First-principles data

Mg₄CdZnO₆ (C2/m), neutral Zn antisite on the Mg site (Zn_Mg) (site 1 of 2), relative to the pure elements, supercell of 24 atoms / PET-OMat-S+D3(BJ) (machine-learned potential) / ΔEf: 2.97 eV
(100)-oriented HgZn₄Te₅ surface (I4̄m2), slab thickness = 8.7 Å / WC (remark: doubtful: it includes the strain energy of another functional's geometry) / surface formation energy: 0.34 J m-2
CoPd₂Al₃ (P4/mmm) / PBEsol / V/N: 13.2 Å³ per atom
Zn5Se2Te3 (Imm2) / HSE12+SOC / electron effective mass m*: 0.12 m_e
GdPd₂Ga₃ (P6/mmm) / r2SCAN / average DOS within approximately ±0.4 eV of the Fermi level: 0.370 states/eV per atom / spin polarization around the Fermi energy: -7.00 % / isotropic shear modulus μ (Hill approximation): 58.53 GPa / Hill-averaged Young's modulus: 151.3 GPa / c11: 188.2 GPa / c12: 76.57 GPa
(101)-oriented nickel selenide surface (P4₂/mnm), slab thickness = 9.3 Å / HSE06 / work function φ: 5.34 eV
(010)-oriented PtNi₄CuAl₄ surface (Amm2), slab thickness = 5.7 Å / PBEsol / work function φ: 4.76 eV
Ca4Au5In (P4/mmm), (110) surface, 10.1 Å film / HSE06 / calculated bandgap: 0.00 eV
Cs₂PbGeBr₆ (I4/mmm), Cl substituting for Br (Cl_Br), 1 of 18 replaced / HSE06 / calculated largest eigenvalue gap in the neighborhood of the Fermi level: 1.767 eV / calculated HOMO-LUMO gap: 1.767 eV
PoSe (P4/mmm) / HSE06 (remark: doubtful: the cell and its end members may not have kept one structure) / mixing energy relative to Po and Se in the Pm3̄m structure: -70.93 meV/atom
Ti₄Ir₂Co₄NiPtAl₄ (I4̄2m) / r2SCAN / calculated density: 9.102 g/cm³ / mean nearest-neighbor separation: 2.566 Å / cell parameter a: 5.988 Å / cell parameter along the c axis: 11.94 Å / mean bond length at the Pt site for 8-fold coordination: 2.623 Å / mean bond length at the Ni site for 8-fold coordination: 2.553 Å
rhombohedral sodium azide, C substituting for N (C_N) (4-fold site), 1 of 39 replaced / BEEF-vdW / total spin magnetic moment of the cell: 1 Bohr magnetons / maximum atom-resolved spin moment: 0.387 Bohr magnetons
Y₃Au₂Ga (P4/mmm) / HSE12+SOC / V/N: 23.0 Å³ per atom
(112̄0)-oriented Ca₃La₂ surface (R3̄m), slab thickness = 3.7 Å / HSE06 (remark: doubtful: it includes the strain energy of another functional's geometry) / surface formation energy: 0.70 J m-2
La₂Rh₄AlGe₃ (P4̄m2), neutral Rh antisite on the Ge site (Rh_Ge) (5-fold site), 30-atom simulation cell / r²SCAN+SOC / average DOS within approximately ±0.4 eV of the Fermi level: 0.577 states/eV per atom
Na₂LiMoO₃F₃ (R3) / PBEsol / isotropic shear modulus μ (Hill approximation): 25.16 GPa / Hill-averaged Young's modulus: 64.87 GPa / c11: 89.27 GPa / c12: 33.41 GPa / c13: 32.77 GPa / c33: 84.85 GPa
Ni₂Pt₂Al₅Si₃ (Fmm2) / PBEsol / V/N: 15.2 Å³ per atom
RbMnO2 (P-1) / PBEsol+SOC (remark: not the ground state) / maximum atom-resolved spin moment: 3.531 Bohr magnetons / largest single-atom μ_orb (magnitude): 0.005 Bohr magnetons
InAlN₂ (Cm), B substituting for Al (B_Al) (site 2 of 3), 1 of 8 replaced / PBEsol / substitutional energy: 1.61 eV
TaPt8 (I4/mmm) / PBEsol / average DOS within approximately ±0.4 eV of the Fermi level: 0.788 states/eV per atom
PdAu2Sn6 (C2/m), (100) surface, 20.2 Å film / r2SCAN / mean nearest-neighbor separation: 2.755 Å / distance between the top and bottom atomic planes of the slab: 19.63 Å / shortest interatomic distance: 2.669 Å
KAuSe (Cmcm), Hg substituting for Au (Hg_Au), 1 of 8 replaced / AM05 / calculated largest eigenvalue gap in the neighborhood of the Fermi level: 0.582 eV / calculated HOMO-LUMO gap: 0.000 eV
V₅GaAl₂ (I4/mmm) / PET-OMat-S (machine-learned potential) (remark: doubtful: the cell is unstable against strain in DFT) / c11: 142.8 GPa / c12: 170.2 GPa / c13: 113.6 GPa / c33: 199.4 GPa / c44: 91.48 GPa
Nb₅Ru₃ (P4/mmm), neutral Nb antisite on the Ru site (Nb_Ru) (site 2 of 2), in the ruthenium-rich limit, using a cell of 32 atoms / r²SCAN+rVV10 (remark: doubtful: it includes the strain energy of another functional's geometry) / ΔEf: -0.32 eV
plutonium monoantimonide (Fm3̄m) / r2SCAN / average DOS within approximately ±0.4 eV of the Fermi level: 1.848 states/eV per atom / spin polarization around the Fermi energy: 93.82 % / maximum atom-resolved spin moment: 5.108 Bohr magnetons [experimental value: ordered moment = 0.75 μB (single crystal, for Pu, neutron diffraction)]
(101̄0)-oriented BaPd₂Au surface (R3̄m), slab thickness = 8.0 Å / HISS / work function φ: 3.49 eV
iridium trioxide (R3̄c), neutral vacancy on the O sublattice (V_O), in the oxygen-rich limit, using a cell of 32 atoms / SevenNet-0 (machine-learned potential) / ΔEf: 0.57 eV
TiAgCuAl9 (P4mm), Sn substituting for Al (next to 8 Al, 2 Cu and 2 Ti), 1 in 36 / HSE06 / substitutional energy: 0.65 eV
(110)-oriented YHf₄Ru₅ surface (P4/mmm), slab thickness = 9.1 Å / N12 (remark: doubtful: it includes the strain energy of another functional's geometry) / surface formation energy: 2.41 J m-2
Fe4Pd5 (I4/mmm), (100) surface, 8.0 Å film / HSE12 / total magnetic moment per atom: 1.72 Bohr magnetons per atom
TaV₅Rh₂ (P4̄m2) / r2SCAN / average DOS within approximately ±0.4 eV of the Fermi level: 0.894 states/eV per atom
GaBNP (Pmc21), Si substituting for B, 1 in 8 / LDA (remark: doubtful: it includes the strain energy of another functional's geometry) / substitutional energy: 0.47 eV